{"formula": "Th2S2SeH2", "case": "Ce substitutional on Th in a sheet, 25% Ce doping", "xc": "HSE06 hybrid DFT", "calculated largest gap near E_F [eV]": 2.129, "calculated E_gap (HOMO-LUMO) [eV]": 2.129}
{"formula": "Ga2SeTe2", "sg": "Cc, No. 9", "xc": "HSE06 hybrid DFT", "calculated largest gap near E_F [eV]": 2.021, "calculated E_gap (HOMO-LUMO) [eV]": 2.021, "experiment": "Ga2SeTe2 (defect zincblende, vacancies without long-range order, F-43m): band gap = 1.27 eV (optical transmission and reflectance)"}
{"formula": "As2OS2", "sg": "P1, No. 1", "xc": "r2SCAN+rVV10", "calculated largest gap near E_F [eV]": 1.236, "calculated E_gap (HOMO-LUMO) [eV]": 1.236}
{"formula": "Cd3AsCl2Br", "sg": "Pm", "case": "neutral Br vacancy, 28-atom cell", "xc": "HSE06 hybrid DFT", "calculated largest gap near E_F [eV]": 1.449, "calculated E_gap (HOMO-LUMO) [eV]": 0.000}
{"formula": "orthorhombic Ba2SiO4", "case": "Y substitutional on Ba (7-fold site), sublattice concentration 1/8", "xc": "SCAN", "calculated largest gap near E_F [eV]": 5.177, "calculated E_gap (HOMO-LUMO) [eV]": 0.000}
{"formula": "pyrite-type SnO2", "sg": "Pa-3", "xc": "HSE06 hybrid DFT", "calculated largest gap near E_F [eV]": 2.675, "calculated E_gap (HOMO-LUMO) [eV]": 2.675, "experiment": "SnO2 (rutile, P42/mnm): band gap = 3.5 eV"}
{"formula": "Ga2Al4P3As3", "sg": "Pm", "case": "neutral Al vacancy (site 1 of 4), 24-atom cell", "xc": "r2SCAN meta-GGA", "remark": "doubtful: the moment doesn't fit the electron count, so bands are partly filled on this k-mesh", "calculated largest gap near E_F [eV]": 0.900, "calculated E_gap (HOMO-LUMO) [eV]": 0.000}
{"formula": "MoO2Cl2", "case": "sheet", "xc": "GGA-PBEsol", "calculated largest gap near E_F [eV]": 2.137, "calculated E_gap (HOMO-LUMO) [eV]": 2.137}
{"formula": "orthorhombic LaYO3", "sg": "Pnma", "case": "As substituting for O (4-fold site), 1 in 24", "xc": "r2SCAN+D3(BJ)-ATM", "calculated largest gap near E_F [eV]": 2.708, "calculated E_gap (HOMO-LUMO) [eV]": 0.515}
{"formula": "CoC4N2H8O4", "sg": "C2/m", "case": "neutral C vacancy (3-fold site), 38-atom cell", "xc": "DD-r2SCANH", "calculated largest gap near E_F [eV]": 5.236, "calculated E_gap (HOMO-LUMO) [eV]": 5.236, "total spin magnetic moment of the cell [μ_B]": 6, "max. atomic spin moment m_s [μ_B]": 2.693}
{"formula": "rock salt AlN", "case": "Li substitutional on Al, sublattice concentration 1/27", "xc": "HSE06 hybrid DFT", "calculated largest gap near E_F [eV]": 6.060, "calculated E_gap (HOMO-LUMO) [eV]": 0.000, "experiment": "undoped AlN (2H, P63mc): band gap = 6.2 eV (direct)"}
{"formula": "MgB7", "sg": "Imma, No. 74", "case": "Sn substitutional on B (site 5 of 5), sublattice concentration 1/56", "xc": "r2SCAN meta-GGA", "calculated largest gap near E_F [eV]": 1.110, "calculated E_gap (HOMO-LUMO) [eV]": 0.000, "experiment": "undoped MgB7 (Imma): band gap = 1.9 eV (single crystal, UV-vis spectroscopy)"}
{"formula": "TlCoBiCl6", "sg": "P312", "case": "O substituting for Cl, 1 in 18", "xc": "HSE06 hybrid DFT", "calculated largest gap near E_F [eV]": 2.466, "calculated E_gap (HOMO-LUMO) [eV]": 2.466, "total spin magnetic moment of the cell [μ_B]": 10, "max. atomic spin moment m_s [μ_B]": 2.873}
{"formula": "Cu2CdSiS2Te2", "sg": "C2", "case": "Bi substituting for Te, 1 in 8", "xc": "vdW-DF2", "calculated largest gap near E_F [eV]": 0.211, "calculated E_gap (HOMO-LUMO) [eV]": 0.000}
{"formula": "Ga2SiTe", "sg": "I-42d", "case": "neutral Te-on-Ga antisite, 64-atom cell", "xc": "HSE06 hybrid DFT", "calculated largest gap near E_F [eV]": 0.869, "calculated E_gap (HOMO-LUMO) [eV]": 0.000}
{"formula": "CaLa2ZrO6", "sg": "P21/c, No. 14", "case": "S substitutional on O (site 3 of 3), sublattice concentration 1/24", "xc": "HSEsol", "calculated largest gap near E_F [eV]": 5.452, "calculated E_gap (HOMO-LUMO) [eV]": 5.452}